[MACE-MPA-0 (machine-learned potential)] CsAgGe2Cl6 (P4/mmm, tetragonal): energy of formation = -0.98 eV per atom
[PBEsol+D3] η-AuSn4 (Ccce, orthorhombic) (remark: doubtful: it includes the strain energy of another functional's geometry): energy of formation = -0.10 eV per atom [experiment: AuSn4 (η, Aea2): formation enthalpy -38.7 kJ/mol (273 K)]
[r²SCAN] Sn4SSe3 (Pmm2, orthorhombic) (remark: doubtful: it includes the strain energy of another functional's geometry): energy of formation = -0.43 eV per atom
[PBE] Pd2V2GeSi3 (Pm, monoclinic): energy of formation = -0.34 eV per atom
[PBEsol] La3Ti2N3O4 (I-4m2, tetragonal): energy of formation = -2.60 eV per atom
[PBEsol] Ca4SnAs (I4mm, tetragonal): energy of formation = -0.73 eV per atom
[PBEsol] HfZr3Se8 (P-4m2, tetragonal): energy of formation = -1.08 eV per atom
[PBE] LiNbO3-type lithium tantalate, initial symmetry: Cc (No. 9): energy of formation = -2.73 eV per atom [experiment: formation enthalpy -1419.2 kJ/mol (hexagonal, 298 K)]
[rSCAN] PtAu (Fd-3m) (remark: doubtful: it includes the strain energy of another functional's geometry): energy of formation = 0.04 eV per atom
[r²SCAN] LiCaCrF6 (P-31c), spins ferromagnetic (remark: doubtful: it includes the strain energy of another functional's geometry): energy of formation = -3.52 eV per atom
[PBE] magnesium aluminate spinel (Fd-3m, cubic) (remark: doubtful: it includes the strain energy of another functional's geometry): energy of formation = -2.94 eV per atom [experiment: formation enthalpy -549.5 kcal/mol, or -3.404 eV/atom (spinel, 298.15 K, activity-corrected Al-Mg melt equilibrium)]
[MACE-MPA-0 (machine-learned potential)] zirconium silicon sulfide (P4/nmm, tetragonal): energy of formation = -1.22 eV per atom
[PBE] Ho2Fe14Ga3C2 (C2/m, monoclinic): energy of formation = -0.15 eV per atom
[PBEsol] InGa2N2As (P3m1, trigonal): energy of formation = -0.09 eV per atom
[WC] SnGe3 (P-4m2, tetragonal): energy of formation = 0.04 eV per atom
[SevenNet-l3i5+D3(BJ) (machine-learned potential)] LiCu2SbI6 (P4/m, tetragonal): energy of formation = -0.17 eV per atom
[LDA] Sr2SnRuO6 (I4/m): energy of formation = -2.37 eV per atom
[PBE] GeSi5C6 (P3m1, trigonal): energy of formation = -0.15 eV per atom
[PBEsol] ScAlBi2 (R3m) (remark: doubtful: it includes the strain energy of another functional's geometry): energy of formation = 0.03 eV per atom
[PET-OMAD-S (machine-learned potential)] CsCl-type lithium chloride: energy of formation = -1.60 eV per atom [experiment: LiCl (Fm-3m): formation enthalpy -408.3 kJ/mol (at 298 K)]
[LDA] GaScAl2O6 (Pmma, orthorhombic), Pmma-type order, 67% pairs of dissimilar atoms (remark: doubtful: it includes the strain energy of another functional's geometry): energy of formation = -3.09 eV per atom
[PBEsol] MnCoB2 (P2_1/m, monoclinic): energy of formation = -0.44 eV per atom
[PBE] K4I3Cl (Pm-3m): energy of formation = -1.68 eV per atom
[PBEsol] In3PAsSb (P3m1, trigonal): energy of formation = -0.12 eV per atom